Calculated properties

Compound  Space group  System  Method  Remark  Result  experimental value
FeNi5O6 (iron nickel oxide)  C2/m, No. 12  Li(Ni) defect (site 1 of 3), sublattice concentration 1/10  PBE  not the ground state; doubtful  ΔE_sub -3.53 eV  -
Ga3Al5As8  P3m1  -  PBE  -  cell parameter a 4.054 Å; length of lattice vector c 26.67 Å  -
AgBiCr2O8 (silver bismuth chromium oxide)  I-4, No. 82  -  PBE  -  cell parameter a 5.129 Å; length of lattice vector c 11.83 Å; theoretical density 5.858 g cm⁻³; ⟨dNN⟩ 1.808 Å; average distance d_avg from Cr to the 4 nearest atoms 1.669 Å  a = 5.106, c = 11.909 Å (diffraction)
TaNbTi6Si8 (tantalum niobium titanium silicide)  Fmmm, No. 69  -  PBE  -  average distance d_avg from Ta to the 12 nearest atoms 2.800 Å  -
InAl2SbAs2 (100) surface  Imm2, No. 44  t_film = 4.2 Å  r2SCAN  -  ⟨dNN⟩ 2.462 Å; distance between the top and bottom atomic planes of the slab 3.199 Å; shortest interatomic contact 2.378 Å  -
AuInSeTe (11-20) surface  R3m, No. 160  t_film = 9.1 Å  rev-vdW-DF2  doubtful: it includes the strain energy of another functional's geometry  specific surface energy 0.23 J/m^2  -
MnCoFe4O8 (manganese cobalt iron oxide)  F-43m, No. 216  -  SevenNet-0 (machine-learned potential)  -  S-wave velocity of the polycrystalline material 2.890 km/s; Debye temperature (elastic) 427.6 K  -
TiRuO4 (titanium ruthenium oxide)  Cmmm, No. 65  -  PBEsol  -  cell parameter a 6.476 Å; lattice parameter b 6.583 Å; length of lattice vector c 2.940 Å; theoretical density 5.642 g cm⁻³; ⟨dNN⟩ 1.954 Å; shortest interatomic contact 1.940 Å  -
InGa2Se3  -  sheet  PBE  doubtful: it includes the strain energy of another functional's geometry  formation energy per atom -0.55 eV atom⁻¹  -
Al5P2As3  Imm2, No. 44  -  r2SCAN  doubtful  electron band mass 0.34 m_e  -
InSc2AlO6 (indium scandium aluminum oxide)  Cm, No. 8  -  PBE  -  average distance d_avg from Sc to the 4 nearest atoms 2.037 Å  -
tantalum pentoxide (010) surface  Cmmm, No. 65  t_film = 19.5 Å  PBE  -  E_vac − E_CBM 4.73 eV  Ta2O5 (phase not stated): electron affinity = 3.2 eV